DFT results

- orthorhombic S5TaV (No. 65): DFT (PBEsol) calculated band gap 0.0 eV
- orthorhombic barium manganese fluoride (No. 36), at the lattice parameters of BaCuF4: optB88-vdW largest spin moment on one atom 4.569 μB [expt.: unstrained BaMnF4 (Cmc21): ordered moment = 4.8 μB (for Mn, neutron diffraction)]
- orthorhombic HfNO2Y (No. 51): r2SCAN meta-GGA electron effective mass 0.48 m_e
- trigonal ordered GaTe0.25Se0.25S0.5 (No. 156): GW (G₀W₀@PBE) calculated smallest direct gap 1.243 eV
- Br6SnZn, 2D sheet: DFT (PBEsol) (remark: doubtful) hole mass (harmonic mean over directions) 0.885 m_e
- Nb2C (P-3m1), at 3 GPa: LAK density of states within about 0.2 eV of the Fermi level 0.282 states/eV per atom, mean Fermi velocity 3.740 10⁵ m/s
- WRhCd2 (Fm-3m), on the lattice of MnRhCd2: DFT (PBEsol) density of states within about 0.2 eV of the Fermi level 1.877 states/eV per atom, mean Fermi velocity 1.611 10⁵ m/s
- rutile TiO2 (P42/mnm), +0.5% biaxial strain in the (001) plane: DFT (PBEsol) volume 10 Å³/atom [expt.: unstrained TiO2 (P42/mnm): volume = 10.40 Å³/atom (diffraction)]
- In3SSe2, 2D sheet: DFT-LDA (remark: doubtful) ionization potential 6.2 eV
- rhombohedral ordered In0.5Al0.5N (No. 160): revPBE volume 13 Å³/atom
- monoclinic InScSeTe2 (No. 10): DFT (PBEsol) density of states within about 0.2 eV of the Fermi level 0.484 states/eV per atom
- Sn2HfTiO6 (Amm2), -1.2% uniaxial strain along [001]: DFT (PBEsol) electron effective mass 0.95 m_e